Computed values

Q: What does rev-vdW-DF2 give for TiMo2ReSe8 (P-6m2, No. 187)?
A: The density is 7.045 g/cm³, the mean distance to the nearest neighbour is 2.542 Å, the lattice constant a is 3.359 Å, the lattice constant c is 25.51 Å and the mean distance from the Se site to its 3 nearest neighbours is 2.543 Å.

Task: estimate the HSE06+D3(BJ) result for RbAgI2 (P-3m1, No. 164).
Answer: theoretical smallest direct gap 3.499 eV

Q: What does optB88-vdW give for Sn3Si3CGe5 (P3m1)?
A: The theoretical band gap is 0.00 eV.

Q: What does TPSS give for rutile WO2 (P42/mnm)?
A: The density of states within about 0.2 eV of the Fermi level is 0.268 states/eV per atom.

Task: estimate the GGA-PBEsol result for zinc tin antimonide (ZnSnSb2) (I-42d, No. 122) (+1.6% [001] uniaxial strain, lateral dimensions fixed).
Answer: mean distance to the nearest neighbour 2.691 Å, shortest distance from Zn to its first shell of neighbours 2.641 Å and longest distance from Zn to its first shell of neighbours 2.641 Å

Q: What does WC give for Cr2HfZrN4 (Cmmm, No. 65)?
A: The net moment is 0.72 μB/atom.

Task: estimate the PET-OMat-S (machine-learned potential) result for SrTiO2Se (Pmm2, No. 25) (under 7.5 GPa pressure).
Answer: volume 16.5 Å³/atom

Q: What does GGA-PBEsol give for InGa3Al4N8 (Cm, No. 8)?
A: The mean electron mass is 0.23 m_e.

Task: estimate the GGA-PBEsol result for NaLi2F3 (P2/m, No. 10).
Answer: lattice constant a 5.234 Å, lattice constant b 3.008 Å, lattice constant c 7.402 Å, density 2.675 g/cm³, mean distance to the nearest neighbour 2.092 Å and β of the conventional cell 90.13 °

Task: estimate the GGA-PBE result for B2 MnZn (biaxially strained by +0.8% in the (001) plane).
Answer: volume 13.8 Å³/atom
Experiment gives unstrained MnZn (Pm-3m) a volume of 14.47 Å³/atom (diffraction).

Task: estimate the rev-vdW-DF2 result for Nb2Mo2SSe7 (P3m1, No. 156).
Answer: volume 20.9 Å³/atom

Q: What does r²SCAN give for Ge2Si (I-4m2, No. 119) ((001) plane strained biaxially by +2%, remaining dimensions unchanged)?
A: The mean distance to the nearest neighbour is 2.444 Å, the shortest distance from Ge to its first shell of neighbours is 2.437 Å and the longest distance from Ge to its first shell of neighbours is 2.475 Å.

Q: What does vdW-DF-cx give for a 2D sheet of VPt2Te6?
A: The energy of formation is -0.08 eV/atom.

Q: What does r²SCAN+D3(BJ) give for ScAlN2 (P4/mmm, No. 123) (biaxially strained by +0.8% in the (100) plane)?
A: The volume is 10.0 Å³/atom.

Task: estimate the rev-vdW-DF2 result for WSn3Se3Te5 (P3m1, No. 156).
Answer: theoretical band gap 0.00 eV

Task: estimate the GGA-PBE result for a 2D sheet of VHfS2Se2 (uniaxial Δa/a_0 = -1%, with a the shortest lattice vector).
Answer: density of states within about 0.2 eV of the Fermi level 0.374 states/eV per atom, spin polarisation near the Fermi level 75.86 % and largest spin moment on one atom 1.407 μB

Q: What does GGA-PBE give for copper gallium sulfide (CuGaS2) (P3m1, No. 156)?
A: The volume is 19.5 Å³/atom.
In experiments on CuGaS2 (I-42d), the volume is 18.72 Å³/atom (diffraction).

Task: estimate the GGA-PBEsol result for fluorite cadmium fluoride (Fm-3m, No. 225) (uniaxial [110] strain of -4.5%) (remark: doubtful).
Answer: hole mass (harmonic mean over directions) 2.094 m_e

Task: estimate the PET-MAD-S 1.6 (machine-learned potential) result for Ge7C (P3m1, No. 156).
Answer: shear modulus (Hill average) 47.35 GPa, Young's modulus (Hill average) 117.9 GPa, elastic constant C11 139.6 GPa, elastic constant C12 48.63 GPa, elastic constant C13 35.05 GPa and elastic constant C33 179.2 GPa

Task: estimate the mBJ result for GeSi2O6 (C222, No. 21) (at the lattice parameters of SnSi2O6) (remark: doubtful).
Answer: hole mass (harmonic mean over directions) 4.118 m_e

Task: estimate the GW (G0W0@PBE) result for H2O (P42nm) (+1.2% uniaxial strain along [001]).
Answer: theoretical band gap 8.99 eV
Measurements on unstrained H2O (ice, P63/mmc) find an optical gap of 7.4 eV (ultraviolet absorption edge).

Task: estimate the DFT-LDA result for Sr2TiMnO6 (Fm-3m).
Answer: lattice constant a 7.592 Å, density 5.678 g/cm³, mean distance to the nearest neighbour 2.037 Å, shortest distance from Sr to its first shell of neighbours 2.684 Å and longest distance from Sr to its first shell of neighbours 2.684 Å

Q: What does r²SCAN give for barium hydride (BaH2) (Fm-3m, No. 225) (remark: without LO-TO splitting)?
A: The top optical phonon is 770 cm-1.

Q: What does DFT-LDA give for InAuS3 (Cc, No. 9)?
A: The mean electron mass is 0.69 m_e.